{"formula": "zinc-blende AlP", "sg": "F-43m", "case": "temperature: 300", "xc": "r2SCAN+rVV10", "r2SCAN-BTE phonon thermal conductivity at room temperature, maximised over all directions [W m⁻¹ K⁻¹]": 105.71, "r2SCAN-BTE orientationally averaged lattice thermal conductivity at room temperature in the isotopically pure limit [W m⁻¹ K⁻¹]": 105.71, "four-phonon scattering rate of heat-carrying phonons normalized to their total rate at room temperature (Boltzmann equation, r2SCAN functional) [%]": 9.0, "κ-weighted median phonon MFP (r2SCAN, BTE, 300 K) [nm]": 218.1, "r2SCAN phonon thermal conductivity in the a direction at room temperature from Boltzmann transport theory [W m⁻¹ K⁻¹]": 105.71, "component of the lattice thermal conductivity tensor along b at room temperature (DFT-r2SCAN, BTE) [W m⁻¹ K⁻¹]": 105.71, "measured": "thermal conductivity 90 W/(m K) (zincblende, 298 K)"}
{"formula": "GaGe2Mn2N5", "sg": "C222", "case": "temperature: 300", "xc": "r2SCAN", "remark": "without scattering by spins", "r2SCAN-BTE phonon thermal conductivity at room temperature, maximised over all directions [W m⁻¹ K⁻¹]": 46.11, "r2SCAN-BTE orientationally averaged lattice thermal conductivity at room temperature in the isotopically pure limit [W m⁻¹ K⁻¹]": 45.47, "r2SCAN phonon thermal conductivity in the a direction at room temperature from Boltzmann transport theory [W m⁻¹ K⁻¹]": 46.11, "component of the lattice thermal conductivity tensor along b at room temperature (DFT-r2SCAN, BTE) [W m⁻¹ K⁻¹]": 40.33, "c-axis phonon thermal conductivity κph at room temperature (Boltzmann transport equation, r²SCAN meta-GGA) [W m⁻¹ K⁻¹]": 44.91}
{"formula": "ordered CsSn0.5Si0.5Te2", "sg": "P21/c", "case": "temperature: 300", "xc": "r2SCAN+rVV10", "r2SCAN-BTE phonon thermal conductivity at room temperature, maximised over all directions [W m⁻¹ K⁻¹]": 0.23, "r2SCAN-BTE orientationally averaged lattice thermal conductivity at room temperature in the isotopically pure limit [W m⁻¹ K⁻¹]": 0.22, "four-phonon scattering rate of heat-carrying phonons normalized to their total rate at room temperature (Boltzmann equation, r2SCAN functional) [%]": 15.1, "κ-weighted median phonon MFP (r2SCAN, BTE, 300 K) [nm]": 6.7, "r2SCAN phonon thermal conductivity in the a direction at room temperature from Boltzmann transport theory [W m⁻¹ K⁻¹]": 0.21, "component of the lattice thermal conductivity tensor along b at room temperature (DFT-r2SCAN, BTE) [W m⁻¹ K⁻¹]": 0.22}
{"formula": "Zn2GaO2N", "sg": "Cmc21", "xc": "r2SCAN", "r2SCAN-BTE phonon thermal conductivity at room temperature, maximised over all directions [W m⁻¹ K⁻¹]": 40.19}
{"formula": "Bi2N7P3", "sg": "P-421m", "case": "temperature: 300", "xc": "r2SCAN", "r2SCAN-BTE phonon thermal conductivity at room temperature, maximised over all directions [W m⁻¹ K⁻¹]": 4.15, "r2SCAN-BTE orientationally averaged lattice thermal conductivity at room temperature in the isotopically pure limit [W m⁻¹ K⁻¹]": 3.62, "four-phonon scattering rate of heat-carrying phonons normalized to their total rate at room temperature (Boltzmann equation, r2SCAN functional) [%]": 8.8, "κ-weighted median phonon MFP (r2SCAN, BTE, 300 K) [nm]": 6.1, "r2SCAN phonon thermal conductivity in the a direction at room temperature from Boltzmann transport theory [W m⁻¹ K⁻¹]": 4.15, "component of the lattice thermal conductivity tensor along b at room temperature (DFT-r2SCAN, BTE) [W m⁻¹ K⁻¹]": 4.15}
{"formula": "AgIn2NaSe4", "sg": "P2/m", "xc": "r2SCAN+rVV10", "r2SCAN-BTE phonon thermal conductivity at room temperature, maximised over all directions [W m⁻¹ K⁻¹]": 1.09}
{"formula": "GaO3Sc", "sg": "P63cm", "xc": "r2SCAN", "r2SCAN-BTE phonon thermal conductivity at room temperature, maximised over all directions [W m⁻¹ K⁻¹]": 13.27}
{"formula": "In2KSe4Tl", "sg": "I422", "case": "temperature: 300", "xc": "r2SCAN+rVV10", "r2SCAN-BTE phonon thermal conductivity at room temperature, maximised over all directions [W m⁻¹ K⁻¹]": 1.91, "r2SCAN-BTE orientationally averaged lattice thermal conductivity at room temperature in the isotopically pure limit [W m⁻¹ K⁻¹]": 1.01, "four-phonon scattering rate of heat-carrying phonons normalized to their total rate at room temperature (Boltzmann equation, r2SCAN functional) [%]": 17.0, "κ-weighted median phonon MFP (r2SCAN, BTE, 300 K) [nm]": 9.3, "r2SCAN phonon thermal conductivity in the a direction at room temperature from Boltzmann transport theory [W m⁻¹ K⁻¹]": 0.54, "component of the lattice thermal conductivity tensor along b at room temperature (DFT-r2SCAN, BTE) [W m⁻¹ K⁻¹]": 0.54}
{"formula": "Mg2Mn3Mo5N10", "sg": "R3m", "case": "temperature: 300", "xc": "r2SCAN", "remark": "without scattering by spins", "r2SCAN-BTE phonon thermal conductivity at room temperature, maximised over all directions [W m⁻¹ K⁻¹]": 28.74, "r2SCAN-BTE orientationally averaged lattice thermal conductivity at room temperature in the isotopically pure limit [W m⁻¹ K⁻¹]": 24.65, "r2SCAN phonon thermal conductivity in the a direction at room temperature from Boltzmann transport theory [W m⁻¹ K⁻¹]": 28.74, "component of the lattice thermal conductivity tensor along b at room temperature (DFT-r2SCAN, BTE) [W m⁻¹ K⁻¹]": 28.74, "c-axis phonon thermal conductivity κph at room temperature (Boltzmann transport equation, r²SCAN meta-GGA) [W m⁻¹ K⁻¹]": 7.34}
{"formula": "ZrI2 (zirconium diiodide)", "sg": "P63/mmc", "case": "temperature: 300", "xc": "r2SCAN+D4", "r2SCAN-BTE phonon thermal conductivity at room temperature, maximised over all directions [W m⁻¹ K⁻¹]": 13.93, "r2SCAN-BTE orientationally averaged lattice thermal conductivity at room temperature in the isotopically pure limit [W m⁻¹ K⁻¹]": 9.67, "four-phonon scattering rate of heat-carrying phonons normalized to their total rate at room temperature (Boltzmann equation, r2SCAN functional) [%]": 5.7, "κ-weighted median phonon MFP (r2SCAN, BTE, 300 K) [nm]": 68.2, "r2SCAN phonon thermal conductivity in the a direction at room temperature from Boltzmann transport theory [W m⁻¹ K⁻¹]": 13.93, "component of the lattice thermal conductivity tensor along b at room temperature (DFT-r2SCAN, BTE) [W m⁻¹ K⁻¹]": 13.93}
{"formula": "Zn16SnP12", "sg": "C2/c", "case": "temperature: 300", "xc": "r2SCAN", "r2SCAN-BTE phonon thermal conductivity at room temperature, maximised over all directions [W m⁻¹ K⁻¹]": 1.06, "r2SCAN-BTE orientationally averaged lattice thermal conductivity at room temperature in the isotopically pure limit [W m⁻¹ K⁻¹]": 0.91, "four-phonon scattering rate of heat-carrying phonons normalized to their total rate at room temperature (Boltzmann equation, r2SCAN functional) [%]": 32.6, "κ-weighted median phonon MFP (r2SCAN, BTE, 300 K) [nm]": 5.2, "r2SCAN phonon thermal conductivity in the a direction at room temperature from Boltzmann transport theory [W m⁻¹ K⁻¹]": 0.98, "component of the lattice thermal conductivity tensor along b at room temperature (DFT-r2SCAN, BTE) [W m⁻¹ K⁻¹]": 1.06}
{"formula": "GeSbTe3", "sg": "P-31m", "xc": "r2SCAN+rVV10", "r2SCAN-BTE phonon thermal conductivity at room temperature, maximised over all directions [W m⁻¹ K⁻¹]": 2.17}
{"formula": "BeAl2SiN4", "sg": "I-4", "case": "temperature: 300", "xc": "r2SCAN", "r2SCAN-BTE phonon thermal conductivity at room temperature, maximised over all directions [W m⁻¹ K⁻¹]": 136.50, "r2SCAN-BTE orientationally averaged lattice thermal conductivity at room temperature in the isotopically pure limit [W m⁻¹ K⁻¹]": 133.76, "four-phonon scattering rate of heat-carrying phonons normalized to their total rate at room temperature (Boltzmann equation, r2SCAN functional) [%]": 2.0, "κ-weighted median phonon MFP (r2SCAN, BTE, 300 K) [nm]": 179.9, "r2SCAN phonon thermal conductivity in the a direction at room temperature from Boltzmann transport theory [W m⁻¹ K⁻¹]": 136.50, "component of the lattice thermal conductivity tensor along b at room temperature (DFT-r2SCAN, BTE) [W m⁻¹ K⁻¹]": 136.50}
{"formula": "post-perovskite CaO3Pt", "case": "temperature: 300", "xc": "r2SCAN", "r2SCAN-BTE phonon thermal conductivity at room temperature, maximised over all directions [W m⁻¹ K⁻¹]": 45.82, "r2SCAN-BTE orientationally averaged lattice thermal conductivity at room temperature in the isotopically pure limit [W m⁻¹ K⁻¹]": 26.88, "four-phonon scattering rate of heat-carrying phonons normalized to their total rate at room temperature (Boltzmann equation, r2SCAN functional) [%]": 4.7, "κ-weighted median phonon MFP (r2SCAN, BTE, 300 K) [nm]": 47.3, "r2SCAN phonon thermal conductivity in the a direction at room temperature from Boltzmann transport theory [W m⁻¹ K⁻¹]": 45.82, "component of the lattice thermal conductivity tensor along b at room temperature (DFT-r2SCAN, BTE) [W m⁻¹ K⁻¹]": 12.13}
{"formula": "Mg2O8W3", "sg": "P63mc", "case": "temperature: 300", "xc": "r2SCAN", "r2SCAN-BTE phonon thermal conductivity at room temperature, maximised over all directions [W m⁻¹ K⁻¹]": 23.90, "r2SCAN-BTE orientationally averaged lattice thermal conductivity at room temperature in the isotopically pure limit [W m⁻¹ K⁻¹]": 20.14, "four-phonon scattering rate of heat-carrying phonons normalized to their total rate at room temperature (Boltzmann equation, r2SCAN functional) [%]": 2.0, "κ-weighted median phonon MFP (r2SCAN, BTE, 300 K) [nm]": 104.5, "r2SCAN phonon thermal conductivity in the a direction at room temperature from Boltzmann transport theory [W m⁻¹ K⁻¹]": 23.90, "component of the lattice thermal conductivity tensor along b at room temperature (DFT-r2SCAN, BTE) [W m⁻¹ K⁻¹]": 23.90}
{"formula": "ordered ZnSn0.5Ge0.5P2", "sg": "I-4", "case": "temperature: 300", "xc": "r2SCAN+rVV10", "r2SCAN-BTE phonon thermal conductivity at room temperature, maximised over all directions [W m⁻¹ K⁻¹]": 35.05, "r2SCAN-BTE orientationally averaged lattice thermal conductivity at room temperature in the isotopically pure limit [W m⁻¹ K⁻¹]": 38.39, "four-phonon scattering rate of heat-carrying phonons normalized to their total rate at room temperature (Boltzmann equation, r2SCAN functional) [%]": 10.4, "κ-weighted median phonon MFP (r2SCAN, BTE, 300 K) [nm]": 450.4, "r2SCAN phonon thermal conductivity in the a direction at room temperature from Boltzmann transport theory [W m⁻¹ K⁻¹]": 35.05, "component of the lattice thermal conductivity tensor along b at room temperature (DFT-r2SCAN, BTE) [W m⁻¹ K⁻¹]": 35.05}
{"formula": "Be2GeO4", "sg": "I-42d", "case": "temperature: 300", "xc": "r2SCAN", "r2SCAN-BTE phonon thermal conductivity at room temperature, maximised over all directions [W m⁻¹ K⁻¹]": 51.02, "r2SCAN-BTE orientationally averaged lattice thermal conductivity at room temperature in the isotopically pure limit [W m⁻¹ K⁻¹]": 54.90, "four-phonon scattering rate of heat-carrying phonons normalized to their total rate at room temperature (Boltzmann equation, r2SCAN functional) [%]": 2.0, "κ-weighted median phonon MFP (r2SCAN, BTE, 300 K) [nm]": 124.1, "r2SCAN phonon thermal conductivity in the a direction at room temperature from Boltzmann transport theory [W m⁻¹ K⁻¹]": 51.02, "component of the lattice thermal conductivity tensor along b at room temperature (DFT-r2SCAN, BTE) [W m⁻¹ K⁻¹]": 51.02}
{"formula": "CsHgSbTe3", "sg": "Cc", "case": "temperature: 300", "xc": "r2SCAN", "r2SCAN-BTE phonon thermal conductivity at room temperature, maximised over all directions [W m⁻¹ K⁻¹]": 0.43, "r2SCAN-BTE orientationally averaged lattice thermal conductivity at room temperature in the isotopically pure limit [W m⁻¹ K⁻¹]": 0.35, "four-phonon scattering rate of heat-carrying phonons normalized to their total rate at room temperature (Boltzmann equation, r2SCAN functional) [%]": 12.0, "κ-weighted median phonon MFP (r2SCAN, BTE, 300 K) [nm]": 8.1, "r2SCAN phonon thermal conductivity in the a direction at room temperature from Boltzmann transport theory [W m⁻¹ K⁻¹]": 0.40, "component of the lattice thermal conductivity tensor along b at room temperature (DFT-r2SCAN, BTE) [W m⁻¹ K⁻¹]": 0.21}
{"formula": "Cu2LaO4Sm", "sg": "R-3m", "case": "temperature: 300", "xc": "r2SCAN", "r2SCAN-BTE phonon thermal conductivity at room temperature, maximised over all directions [W m⁻¹ K⁻¹]": 10.97, "r2SCAN-BTE orientationally averaged lattice thermal conductivity at room temperature in the isotopically pure limit [W m⁻¹ K⁻¹]": 8.61, "four-phonon scattering rate of heat-carrying phonons normalized to their total rate at room temperature (Boltzmann equation, r2SCAN functional) [%]": 15.4, "κ-weighted median phonon MFP (r2SCAN, BTE, 300 K) [nm]": 95.3, "r2SCAN phonon thermal conductivity in the a direction at room temperature from Boltzmann transport theory [W m⁻¹ K⁻¹]": 7.31, "component of the lattice thermal conductivity tensor along b at room temperature (DFT-r2SCAN, BTE) [W m⁻¹ K⁻¹]": 7.31}
{"formula": "GaIn3Se3", "sg": "Pnnm", "case": "temperature: 300", "xc": "r2SCAN", "r2SCAN-BTE phonon thermal conductivity at room temperature, maximised over all directions [W m⁻¹ K⁻¹]": 1.31, "r2SCAN-BTE orientationally averaged lattice thermal conductivity at room temperature in the isotopically pure limit [W m⁻¹ K⁻¹]": 0.88, "four-phonon scattering rate of heat-carrying phonons normalized to their total rate at room temperature (Boltzmann equation, r2SCAN functional) [%]": 14.3, "κ-weighted median phonon MFP (r2SCAN, BTE, 300 K) [nm]": 25.5, "r2SCAN phonon thermal conductivity in the a direction at room temperature from Boltzmann transport theory [W m⁻¹ K⁻¹]": 0.43, "component of the lattice thermal conductivity tensor along b at room temperature (DFT-r2SCAN, BTE) [W m⁻¹ K⁻¹]": 0.88}
{"formula": "β-potassium silanide", "case": "temperature: 300", "xc": "r2SCAN", "r2SCAN-BTE phonon thermal conductivity at room temperature, maximised over all directions [W m⁻¹ K⁻¹]": 1.75, "r2SCAN-BTE orientationally averaged lattice thermal conductivity at room temperature in the isotopically pure limit [W m⁻¹ K⁻¹]": 1.64, "four-phonon scattering rate of heat-carrying phonons normalized to their total rate at room temperature (Boltzmann equation, r2SCAN functional) [%]": 19.2, "κ-weighted median phonon MFP (r2SCAN, BTE, 300 K) [nm]": 7.6, "r2SCAN phonon thermal conductivity in the a direction at room temperature from Boltzmann transport theory [W m⁻¹ K⁻¹]": 1.66, "component of the lattice thermal conductivity tensor along b at room temperature (DFT-r2SCAN, BTE) [W m⁻¹ K⁻¹]": 1.75}
{"formula": "CuAu-ordered Ga0.5Al0.5N", "sg": "P-4m2", "case": "temperature: 300, grain: 20", "xc": "r2SCAN", "r2SCAN-BTE phonon thermal conductivity at room temperature, maximised over all directions [W m⁻¹ K⁻¹]": 158.49, "r2SCAN-BTE orientationally averaged lattice thermal conductivity at room temperature in the isotopically pure limit [W m⁻¹ K⁻¹]": 154.77, "four-phonon scattering rate of heat-carrying phonons normalized to their total rate at room temperature (Boltzmann equation, r2SCAN functional) [%]": 2.0, "κ-weighted median phonon MFP (r2SCAN, BTE, 300 K) [nm]": 326.2, "r2SCAN phonon thermal conductivity in the a direction at room temperature from Boltzmann transport theory [W m⁻¹ K⁻¹]": 158.49, "component of the lattice thermal conductivity tensor along b at room temperature (DFT-r2SCAN, BTE) [W m⁻¹ K⁻¹]": 158.49}
{"formula": "InPSZn", "sg": "R3m", "case": "temperature: 300, grain: 20", "xc": "r2SCAN+rVV10", "r2SCAN-BTE phonon thermal conductivity at room temperature, maximised over all directions [W m⁻¹ K⁻¹]": 16.90, "r2SCAN-BTE orientationally averaged lattice thermal conductivity at room temperature in the isotopically pure limit [W m⁻¹ K⁻¹]": 15.66, "four-phonon scattering rate of heat-carrying phonons normalized to their total rate at room temperature (Boltzmann equation, r2SCAN functional) [%]": 16.7, "κ-weighted median phonon MFP (r2SCAN, BTE, 300 K) [nm]": 186.5, "r2SCAN phonon thermal conductivity in the a direction at room temperature from Boltzmann transport theory [W m⁻¹ K⁻¹]": 14.67, "component of the lattice thermal conductivity tensor along b at room temperature (DFT-r2SCAN, BTE) [W m⁻¹ K⁻¹]": 14.67}
{"formula": "GaLa3O6", "sg": "Cmc21", "case": "temperature: 300", "xc": "r2SCAN", "r2SCAN-BTE phonon thermal conductivity at room temperature, maximised over all directions [W m⁻¹ K⁻¹]": 3.99, "r2SCAN-BTE orientationally averaged lattice thermal conductivity at room temperature in the isotopically pure limit [W m⁻¹ K⁻¹]": 3.19, "four-phonon scattering rate of heat-carrying phonons normalized to their total rate at room temperature (Boltzmann equation, r2SCAN functional) [%]": 6.9, "κ-weighted median phonon MFP (r2SCAN, BTE, 300 K) [nm]": 51.8, "r2SCAN phonon thermal conductivity in the a direction at room temperature from Boltzmann transport theory [W m⁻¹ K⁻¹]": 3.01, "component of the lattice thermal conductivity tensor along b at room temperature (DFT-r2SCAN, BTE) [W m⁻¹ K⁻¹]": 2.57}
{"formula": "trigonal yttrium oxysulfide", "case": "temperature: 300, grain: 20", "xc": "r2SCAN", "r2SCAN-BTE phonon thermal conductivity at room temperature, maximised over all directions [W m⁻¹ K⁻¹]": 17.51, "r2SCAN-BTE orientationally averaged lattice thermal conductivity at room temperature in the isotopically pure limit [W m⁻¹ K⁻¹]": 15.91, "four-phonon scattering rate of heat-carrying phonons normalized to their total rate at room temperature (Boltzmann equation, r2SCAN functional) [%]": 3.5, "κ-weighted median phonon MFP (r2SCAN, BTE, 300 K) [nm]": 57.4, "r2SCAN phonon thermal conductivity in the a direction at room temperature from Boltzmann transport theory [W m⁻¹ K⁻¹]": 17.51, "component of the lattice thermal conductivity tensor along b at room temperature (DFT-r2SCAN, BTE) [W m⁻¹ K⁻¹]": 17.51}
{"formula": "ordered Hf0.5Ti0.5S3", "sg": "Pm", "case": "temperature: 300", "xc": "r2SCAN+rVV10", "r2SCAN-BTE phonon thermal conductivity at room temperature, maximised over all directions [W m⁻¹ K⁻¹]": 13.81, "r2SCAN-BTE orientationally averaged lattice thermal conductivity at room temperature in the isotopically pure limit [W m⁻¹ K⁻¹]": 7.64, "four-phonon scattering rate of heat-carrying phonons normalized to their total rate at room temperature (Boltzmann equation, r2SCAN functional) [%]": 10.4, "κ-weighted median phonon MFP (r2SCAN, BTE, 300 K) [nm]": 43.5, "r2SCAN phonon thermal conductivity in the a direction at room temperature from Boltzmann transport theory [W m⁻¹ K⁻¹]": 7.66, "component of the lattice thermal conductivity tensor along b at room temperature (DFT-r2SCAN, BTE) [W m⁻¹ K⁻¹]": 13.81}
{"formula": "jadeite (NaAlSi2O6)", "sg": "C2/c", "case": "temperature: 300", "xc": "r2SCAN", "r2SCAN-BTE phonon thermal conductivity at room temperature, maximised over all directions [W m⁻¹ K⁻¹]": 12.26, "r2SCAN-BTE orientationally averaged lattice thermal conductivity at room temperature in the isotopically pure limit [W m⁻¹ K⁻¹]": 9.54, "four-phonon scattering rate of heat-carrying phonons normalized to their total rate at room temperature (Boltzmann equation, r2SCAN functional) [%]": 8.1, "κ-weighted median phonon MFP (r2SCAN, BTE, 300 K) [nm]": 35.1, "r2SCAN phonon thermal conductivity in the a direction at room temperature from Boltzmann transport theory [W m⁻¹ K⁻¹]": 8.07, "component of the lattice thermal conductivity tensor along b at room temperature (DFT-r2SCAN, BTE) [W m⁻¹ K⁻¹]": 8.24, "measured": "thermal conductivity 6.661 W/(m K) (jadeite)"}
{"formula": "ordered MgSe0.5S0.5", "sg": "P-4m2", "case": "temperature: 300", "xc": "r2SCAN", "r2SCAN-BTE phonon thermal conductivity at room temperature, maximised over all directions [W m⁻¹ K⁻¹]": 22.37, "r2SCAN-BTE orientationally averaged lattice thermal conductivity at room temperature in the isotopically pure limit [W m⁻¹ K⁻¹]": 22.33, "four-phonon scattering rate of heat-carrying phonons normalized to their total rate at room temperature (Boltzmann equation, r2SCAN functional) [%]": 10.6, "κ-weighted median phonon MFP (r2SCAN, BTE, 300 K) [nm]": 102.9, "r2SCAN phonon thermal conductivity in the a direction at room temperature from Boltzmann transport theory [W m⁻¹ K⁻¹]": 22.37, "component of the lattice thermal conductivity tensor along b at room temperature (DFT-r2SCAN, BTE) [W m⁻¹ K⁻¹]": 22.37}
{"formula": "Bi4CoRh3Te4", "sg": "R3", "case": "temperature: 300", "xc": "r2SCAN+rVV10", "r2SCAN-BTE phonon thermal conductivity at room temperature, maximised over all directions [W m⁻¹ K⁻¹]": 10.25, "r2SCAN-BTE orientationally averaged lattice thermal conductivity at room temperature in the isotopically pure limit [W m⁻¹ K⁻¹]": 9.88, "four-phonon scattering rate of heat-carrying phonons normalized to their total rate at room temperature (Boltzmann equation, r2SCAN functional) [%]": 2.5, "κ-weighted median phonon MFP (r2SCAN, BTE, 300 K) [nm]": 130.1, "r2SCAN phonon thermal conductivity in the a direction at room temperature from Boltzmann transport theory [W m⁻¹ K⁻¹]": 9.57, "component of the lattice thermal conductivity tensor along b at room temperature (DFT-r2SCAN, BTE) [W m⁻¹ K⁻¹]": 9.57}
{"formula": "Tl3AsSe3 (thallium arsenic selenide)", "sg": "P213", "case": "temperature: 300", "xc": "r2SCAN+rVV10", "r2SCAN-BTE phonon thermal conductivity at room temperature, maximised over all directions [W m⁻¹ K⁻¹]": 0.30, "r2SCAN-BTE orientationally averaged lattice thermal conductivity at room temperature in the isotopically pure limit [W m⁻¹ K⁻¹]": 0.30, "four-phonon scattering rate of heat-carrying phonons normalized to their total rate at room temperature (Boltzmann equation, r2SCAN functional) [%]": 16.2, "κ-weighted median phonon MFP (r2SCAN, BTE, 300 K) [nm]": 7.3, "r2SCAN phonon thermal conductivity in the a direction at room temperature from Boltzmann transport theory [W m⁻¹ K⁻¹]": 0.30, "component of the lattice thermal conductivity tensor along b at room temperature (DFT-r2SCAN, BTE) [W m⁻¹ K⁻¹]": 0.30, "measured": "Tl3AsSe3 (R3m): thermal conductivity 0.35 W/(m K) (295 K)"}
{"formula": "BeGa4MgMn2Mo3O16", "sg": "P3m1", "case": "temperature: 300", "xc": "r2SCAN", "remark": "without scattering by spins", "r2SCAN-BTE phonon thermal conductivity at room temperature, maximised over all directions [W m⁻¹ K⁻¹]": 12.85, "r2SCAN-BTE orientationally averaged lattice thermal conductivity at room temperature in the isotopically pure limit [W m⁻¹ K⁻¹]": 11.59, "r2SCAN phonon thermal conductivity in the a direction at room temperature from Boltzmann transport theory [W m⁻¹ K⁻¹]": 12.85, "component of the lattice thermal conductivity tensor along b at room temperature (DFT-r2SCAN, BTE) [W m⁻¹ K⁻¹]": 12.85, "c-axis phonon thermal conductivity κph at room temperature (Boltzmann transport equation, r²SCAN meta-GGA) [W m⁻¹ K⁻¹]": 8.70}
{"formula": "Tb2MnO4(PO4)", "sg": "I-4m2", "case": "temperature: 300", "xc": "r2SCAN+rVV10", "remark": "without scattering by spins", "r2SCAN-BTE phonon thermal conductivity at room temperature, maximised over all directions [W m⁻¹ K⁻¹]": 11.71, "r2SCAN-BTE orientationally averaged lattice thermal conductivity at room temperature in the isotopically pure limit [W m⁻¹ K⁻¹]": 10.16, "r2SCAN phonon thermal conductivity in the a direction at room temperature from Boltzmann transport theory [W m⁻¹ K⁻¹]": 9.37, "component of the lattice thermal conductivity tensor along b at room temperature (DFT-r2SCAN, BTE) [W m⁻¹ K⁻¹]": 9.37, "c-axis phonon thermal conductivity κph at room temperature (Boltzmann transport equation, r²SCAN meta-GGA) [W m⁻¹ K⁻¹]": 11.71}